Calculated properties

HgZnSe2 [R3m, rhombohedral], +2% (0001) biaxial strain; r2SCANh; computed smallest direct gap: 0.793 eV
Bi2Sb4SeTe8 [Cm, monoclinic]; PBE+D3(BJ) (remark: doubtful: the gap is so narrow that the bands may be crossed or inverted); computed smallest direct gap: 0.119 eV
wurtzite ZnS, (11-20) in-plane biaxial strain of -3.6%, no out-of-plane cell relaxation; HSE06@PBE; computed smallest direct gap: 3.570 eV [lab value: unstrained ZnS (2H, P63mc): band gap = 3.91 eV (2 K, gap at Gamma)]
TiGeO4 [Cmmm, orthorhombic]; GW (G₀W₀@PBE); computed smallest direct gap: 2.736 eV
Rb2KAsF6 [Fm-3m, cubic], [001]–[110] shear strain: +2.25%; r2SCAN; computed smallest direct gap: 4.973 eV
corundum-type Ga2O3; HSE06@PBE; computed smallest direct gap: 4.149 eV [lab value: smallest direct gap = 5.3 eV (α (corundum))]
HfZr3O8 [Pmmm, orthorhombic]; HSE06@PBE; computed smallest direct gap: 5.453 eV
ZrPtSe2Te2, sheet, -1.5% biaxial strain in its plane; WC (remark: doubtful: the gap is so narrow that the bands may be crossed or inverted); computed smallest direct gap: 0.493 eV
WMo3Te8 [Pmm2, orthorhombic], uniaxial strain ε = -1% along [001]; rev-vdW-DF2; computed smallest direct gap: 0.793 eV
Zn2STe [P3m1], +3.38% shear strain between [1-100] and [11-20]; HSE06; computed smallest direct gap: 1.196 eV
GeBi3SbSe7 [P3m1, trigonal]; HSE06@PBE; computed smallest direct gap: 0.658 eV
Ba2YBiO6 [P4/mmm, tetragonal]; TPSS; computed smallest direct gap: 0.685 eV
cubic NaTaO3 [Pm-3m], +3% biaxial strain in the (001) plane; HSE06@PBE; computed smallest direct gap: 4.737 eV [lab value: unstrained NaTaO3 (Pnma): band gap = 3.91 eV]
CsSnBrI2 perovskite [P4/mmm, tetragonal], (001) in-plane biaxial strain of +1.5%, no out-of-plane cell relaxation; LAK; computed smallest direct gap: 0.675 eV [lab value: CsSnBrI2 (alloy, Pm-3m): band gap = 1.37 eV (film, optical absorption onset)]
Mg3Zn2O5 [I4/mmm, tetragonal]; r2SCANh; computed smallest direct gap: 4.785 eV
Ti2Ni2AlSb [R3m, rhombohedral]; PBEsol; computed smallest direct gap: 0.487 eV
baddeleyite TiO2, +3% (100) biaxial strain; PBE; computed smallest direct gap: 2.258 eV [lab value: unstrained TiO2 (anatase, I41/amd): smallest direct gap = 3.98 eV (experiment quoted from earlier work)]
LiLu4AlSe8 [F-43m, cubic]; PBE; computed smallest direct gap: 0.599 eV
MgCd2ZnS4 [Cm, monoclinic]; r2SCAN; computed smallest direct gap: 2.161 eV
Sr3PbTi2O9 [P4/mmm, tetragonal]; PBE (remark: doubtful); computed smallest direct gap: 1.404 eV
trigonal Se [P3221], -2% uniaxial strain along [0001]; HSE06@PBE; computed smallest direct gap: 1.332 eV [lab value: unstrained Se (P3221): smallest direct gap = 1.95 eV (at an unstated temperature)]
MgCd2SeTe2 [P3m1, trigonal], uniaxial strain ε = -0.8% along [1-100]; HSE06@PBE; computed smallest direct gap: 1.593 eV
Sc3Al2InN6 [C2/m]; AM05; computed smallest direct gap: 0.746 eV
HfO2 [P42/nmc, tetragonal], -1.5% (001) biaxial strain; HSE06@PBE; computed smallest direct gap: 6.590 eV [lab value: unstrained HfO2 (phase not stated): smallest direct gap = 5.9 eV]
GaAlN2 [P3m1], -1.5% biaxial strain in the (0001) plane; vdW-DF2; computed smallest direct gap: 3.040 eV
GeCSi10 [Cm]; r2SCAN; computed smallest direct gap: 0.179 eV
HgMg2SeTe2 [P3m1, trigonal], +1.2% (0001) biaxial strain; PBEsol; computed smallest direct gap: 0.365 eV
NaNCO [R3m, rhombohedral]; PBE0; computed smallest direct gap: 6.779 eV
SiO2 [Pna21, orthorhombic], +1.5% (001) biaxial strain; HSE06@PBE; computed smallest direct gap: 7.395 eV [lab value: unstrained SiO2 (P42/mnm): optical gap = 8.75 eV (single crystal, 290 K, optical absorption threshold)]
rhombohedral double perovskite Ba2BiTaO6; PBE0@PBE; computed smallest direct gap: 4.486 eV [lab value: Ba2BiTaO6 (R-3): band gap = 3.2 eV (film, 40 nm, optical absorption)]
Na2Be2AsSb [P-6m2, hexagonal]; PBE0@PBE; computed smallest direct gap: 2.270 eV
HfGe3O8 [Amm2]; PBEsol; computed smallest direct gap: 1.950 eV